Au$_4$CoFe (Pm) by GGA-PBEsol → DOS within ~0.4 eV of E$_F$ 0.707 states/eV per atom, electron spin polarization in an energy window around E$_F$ -57.04 %, maximum atom-resolved spin moment 2.999 μB
Sn$_2$SSe$_3$ (P$\bar{1}$) by rev-vdW-DF2 → atomic volume 26.2 Å3/atom
NaCl-type YSe by r²SCAN → atomic volume 23.9 Å3/atom; vs measured: volume = 23.19 Å³/atom (diffraction)
HgMgS$_2$ (010) (Cm), 10.3 Å film by sX-LDA → theoretical minimum direct band gap 2.320 eV